Calculated properties

* B2 RhGa in Pm-3m: LDA volume 13.1 Å³/atom; vs experimental value: volume = 13.55 Å³/atom (diffraction)
* Bi2SrO6 in P-31m: HSEsol formation energy -1.38 eV/atom
* WMnO4 in P2/c: r2SCAN+D3 (remark: D3 may have made this false) lattice constant a 4.759 Å, lattice constant b 5.723 Å, lattice constant c 4.971 Å, cell angle β 91.01 degrees; vs experimental value: a = 4.823, b = 5.753, c = 4.992 Å (monoclinic wolframite, 1.5 K, diffraction, on the paper's own axes)
* Os2Sc in P6_3/mmc: optB88-vdW spin moment of Os 0.00 μB